When Li₂RhGa intermetallic (No. 216) (-1.5% biaxial strain in the (001) plane) is calculated with PBEsol, the cell volume per atom is 12.8 Å³ per atom. In the lab, unstrained Li2RhGa (F-43m) shows a volume of 13.72 Å³/atom (diffraction).